First-principles data

| formula | space group | system | method | remark | result | experimental value |
|---|---|---|---|---|---|---|
| hexagonal ZnSc4C2S | P-6m2 | - | hybrid DFT (HSE06) | - | density of states within about 0.2 eV of the Fermi energy 0.483 states/eV per atom | - |
| VTaNb | I4mm | - | DFT (r2SCAN) | - | density of states within about 0.2 eV of the Fermi energy 1.494 states/eV per atom; average Fermi velocity 4.031 10⁵ m/s; orientationally averaged unscreened plasma frequency 7.037 eV; ab-plane unscreened plasma frequency 7.502 eV; Drude plasma energy ħω_p along the c axis 5.999 eV; directionally averaged resistivity–mean free path product 4.885 10⁻¹⁶ Ω m² | - |
| tetragonal NbPtAl2 | P4/mmm | uniaxial [001] strain of +1.5%, laterally clamped | DFT-PBEsol | - | density of states within about 0.2 eV of the Fermi energy 0.467 states/eV per atom; average Fermi velocity 4.216 10⁵ m/s; E(ε) − E(0) 2.111 meV atom⁻¹; uniaxial stress σ (positive in tension) 2.666 GPa | - |
| tetragonal Fe3GaAl2 | P4/mmm | ε_biax = -3.6% in the (001) plane | DFT-PBEsol | - | density of states within about 0.2 eV of the Fermi energy 1.090 states/eV per atom; spin polarisation near the Fermi level -72.10 %; largest local spin magnetic moment μ_spin 0.794 μB; E(ε) − E(0) 25.14 meV atom⁻¹; mean in-plane stress σ∥ (positive = tensile) -9.835 GPa | - |
| orthorhombic Al4NAs3 | Pmm2 | - | r²SCAN+D3(BJ) | - | density of states within about 0.2 eV of the Fermi energy 0.021 states/eV per atom | - |
| tetragonal RuPdNi2Ge2 | P4mm | - | r²SCAN+rVV10 | - | density of states within about 0.2 eV of the Fermi energy 0.673 states/eV per atom | - |
| trigonal SrMn2Sb2 | P-3m1 | (0001) plane strained biaxially by +2%, remaining dimensions unchanged | r²SCAN+SOC | not the ground state | density of states within about 0.2 eV of the Fermi energy 0.507 states/eV per atom; largest local spin magnetic moment μ_spin 4.148 μB; maximum absolute local orbital moment 0.019 μB | - |
| cubic Li2IrSb | F-43m | - | SCAN | - | density of states within about 0.2 eV of the Fermi energy 0.423 states/eV per atom; average Fermi velocity 7.290 10⁵ m/s | - |
| orthorhombic ScTa5 | Cmmm | lattice parameters set to ScMo5 values | OFR2 | - | density of states within about 0.2 eV of the Fermi energy 1.379 states/eV per atom | - |
| tetragonal Sc2TiZn | P4/mmm | - | BLYP | - | density of states within about 0.2 eV of the Fermi energy 1.129 states/eV per atom; average Fermi velocity 1.959 10⁵ m/s | - |
| orthorhombic TaZrC2 | Pmmn | lattice parameters set to TaNbC2 values | DFT-PBEsol | - | density of states within about 0.2 eV of the Fermi energy 0.263 states/eV per atom | - |
| hexagonal ZrN | P-62m | - | DFT (r2SCAN) | - | density of states within about 0.2 eV of the Fermi energy 0.662 states/eV per atom; orientationally averaged unscreened plasma frequency 3.652 eV; ab-plane unscreened plasma frequency 3.031 eV; Drude plasma energy ħω_p along the c axis 4.650 eV; directionally averaged resistivity–mean free path product 11.99 10⁻¹⁶ Ω m²; ρλ figure of merit for basal-plane transport 17.70 10⁻¹⁶ Ω m² | ZrN (Fm-3m): plasma energy 8.08 eV (film, Drude-Lorentz fit to a published dielectric function), plasma energy 7.35 eV (film, 295 K, Drude-Lorentz fit to published optical spectra) |
| orthorhombic HfCu | Pmma | - | DFT-PBEsol | - | density of states within about 0.2 eV of the Fermi energy 1.243 states/eV per atom; average Fermi velocity 2.404 10⁵ m/s; VRH shear modulus G 27.73 GPa; VRH-averaged elastic modulus E 77.97 GPa; orientationally averaged unscreened plasma frequency 4.202 eV; directionally averaged resistivity–mean free path product 9.577 10⁻¹⁶ Ω m² | - |
| orthorhombic CaLaIn4 | Imm2 | [100] axis strained uniaxially by -2% | hybrid DFT (HSE06) | - | density of states within about 0.2 eV of the Fermi energy 0.429 states/eV per atom; E(ε) − E(0) 2.348 meV atom⁻¹; uniaxial stress σ (positive in tension) -1.423 GPa | - |
| Y2CrN | R-3m | +3% biaxial strain in the (0001) plane | HSE12s | - | density of states within about 0.2 eV of the Fermi energy 0.316 states/eV per atom; spin polarisation near the Fermi level 9.19 %; largest local spin magnetic moment μ_spin 4.485 μB; E(ε) − E(0) 21.84 meV atom⁻¹; mean in-plane stress σ∥ (positive = tensile) 5.426 GPa | - |
| orthorhombic MnIr | Cmmm | - | PBEsol+SOC | not the ground state | density of states within about 0.2 eV of the Fermi energy 1.096 states/eV per atom; largest local spin magnetic moment μ_spin 1.378 μB; maximum absolute local orbital moment 0.049 μB | - |